Simulation summary

## LaGaBi2 (space group P6/mmm), (30-31) surface
r²SCAN results
remark: on (30−31), N next to La, H to Bi and La
kinetic barrier to dissociation of surface-bound NH<sub>3</sub> with the r2SCAN meta-GGA: 1.11 eV
activation barrier E<sub>a</sub> for dissociative adsorption of NH<sub>3</sub>(g) calculated with the r2SCAN functional: 0.11 eV
transition-state (TS) energy for NH<sub>3</sub> splitting at the r2SCAN level: 0.11 eV

## TbCuZn2 (space group Cmcm)
r²SCAN results
volumetric mass density: 8.51 g cm⁻³
decomposition energy (negative if stable): 17 meV per atom
density of states at the Fermi level: 0.47 per eV per atom

## Sc6GaS4 (space group Cmcm)
GGA-PBEsol results
shear elastic modulus: 48 GPa
Young modulus: 124 GPa

## triclinic barium pyrovanadate (space group P-1, triclinic)
HSE results
calculated band gap: 5.15 eV
experiment: band gap 3.09 eV (powder, UV-visible absorption edge)

## cubic barium holmium niobate (space group Fm-3m, cubic)
r²SCAN results
electronic contribution to the dielectric constant from r2SCAN: 4.45

## monoclinic Li<sub>5</sub>GaGe<sub>2</sub>O<sub>8</sub> (space group P2<sub>1</sub>, monoclinic)
r²SCAN results
cell volume per atom: 10.8 Å³ per atom

## monoclinic Cs<sub>3</sub>Bi<sub>7</sub>Se<sub>12</sub> (space group Cm, monoclinic), substitutional Po impurity at the Bi site
the study of a defect in HSE06 (with r2SCAN+rVV10's lattice and size correction) results
E<sub>A</sub> − E<sub>VBM</sub> of the defect (HSE06): 0.91 eV
distance of the deepest charge transition level from the closer band edge, calculated with HSE06: 0.22 eV
dopant donor level below the CBM (HSE06): 0.22 eV

## BaLaCuS3 (space group Pnma)
r²SCAN results
electronic contribution to the dielectric constant from r2SCAN: 6.64

## tetragonal K<sub>2</sub>HgSnSe<sub>4</sub> (space group I-42m, tetragonal)
r2SCAN+rVV10 results
volumetric mass density: 5.28 g cm⁻³
decomposition energy (negative if stable): -26 meV per atom
E<sub>coh</sub> per atom: 2.99 eV per atom
experiment: K2HgSnSe4 (tetragonal): density 5.256 g/cm³ (calculated from X-ray cell)

## rhombohedral titanium(IV) carbonate (space group R-3, rhombohedral)
HSE results
calculated band gap: 3.85 eV

## monoclinic CrV<sub>2</sub>O<sub>5</sub> (space group C2/c, monoclinic)
r²SCAN results
shear elastic modulus: 91 GPa
Young modulus: 239 GPa

## CuAl5 (space group P4/mmm)
r²SCAN results
square root of the Fermi-surface average of v_F²: 12.45 10⁵ m/s
ω<sub>p</sub>,a: 10.15 eV
plasma frequency ω<sub>p</sub> along b: 10.15 eV
c-axis plasma frequency: 8.82 eV

## LiTmCu4 (space group F-43m)
r²SCAN results
shear elastic modulus: 36 GPa
Young modulus: 96 GPa

## monoclinic GdBrF<sub>2</sub> (space group P2<sub>1</sub>/m, monoclinic)
r²SCAN results
incompressibility: 59 GPa

## cubic Ir<sub>7</sub>Ga (space group Fm-3m, cubic)
r²SCAN results
shear elastic modulus: 189 GPa
Young modulus: 478 GPa

## NbSb3O8 (space group P1), Sn on Sb's site
r2SCAN, against HSE06's band edges results
donor level below the CBM: 1.69 eV
energy of the defect's acceptor level (E<sub>VBM</sub> = 0): 1.51 eV
depth of the defect's deepest level from the nearer band edge: 1.51 eV

## CsRh2As2 (space group I4/mmm)
r²SCAN results
enthalpy of formation: -0.73 eV per atom

## orthorhombic ErPdGa<sub>2</sub>(041) (space group Cmcm, orthorhombic)
r²SCAN results
work function φ: 3.91 eV

## hexagonal LaMg<sub>2</sub>ZnP<sub>3</sub> (space group P6<sub>3</sub>/mmc, hexagonal)
HSE results
calculated band gap: 1.09 eV

## orthorhombic ScPd<sub>2</sub>Sn<sub>2</sub> (space group Pmmn, orthorhombic)
RPBE results
remark: −0.72 eV and −1.15 eV on other faces
E<sub>ads</sub>(O) from RPBE: -1.58 eV

## tetragonal lithium aluminum telluride (space group I-42d, tetragonal)
optB86b-vdW results
net magnetization: 0.00 μB per atom

## cubic PbBi<sub>12</sub>O<sub>20</sub> (space group I23, cubic)
r²SCAN results
incompressibility: 59 GPa

## L12 Ni3Ge (space group Pm-3m)
r²SCAN results
cell volume per atom: 11.0 Å³ per atom

## orthorhombic Hf<sub>3</sub>B<sub>4</sub> (space group Immm, orthorhombic)
GGA-PBEsol results
volumetric mass density: 12.05 g cm⁻³
decomposition energy (negative if stable): 21 meV per atom
density of states at the Fermi level: 0.34 per eV per atom

## rhombohedral Na<sub>3</sub>SrMnN<sub>3</sub> (space group R-3, rhombohedral)
r²SCAN results
net magnetization: 0.00 μB per atom

## monoclinic RbTmBr<sub>4</sub> (space group C2/c, monoclinic)
r2SCAN+rVV10 results
enthalpy of formation: -2.06 eV per atom

## rhombohedral HfNi<sub>3</sub>(10-11) (space group R-3m, rhombohedral), non-spin-polarized
r2SCAN+rVV10 results
work function φ: 4.68 eV

## rhombohedral terbium trialuminide (space group R-3m, rhombohedral)
r2SCAN, from the Fermi surface results
⟨ħω_p⟩: 4.20 eV

## rhombohedral Zn<sub>3</sub>Al<sub>2</sub>Te<sub>6</sub> (space group R3, rhombohedral)
HSE results
calculated smallest direct band-gap energy E<sub>g</sub>,dir: 2.54 eV
bandgap calculated with spin–orbit coupling (SOC): 2.25 eV

## rhombohedral ZnAlPSe (space group R3m, rhombohedral), substitutional Li impurity at the Zn site
the study of a defect (r2SCAN, against HSE06's band edges, with one trapped carrier's self-interaction removed) results
mid-gap defect formation energy in the most favourable chemical-potential limit: 0.47 eV

## LaRh5P2 (space group Immm)
r²SCAN results
net magnetization: 0.00 μB per atom

## cubic ZrRu<sub>3</sub>C (space group Pm-3m, cubic), compare: mixture
BEEF-vdW against the same mixture relaxed again results
reaction energy for formation from competing phases with the BEEF-vdW functional: 7 meV per atom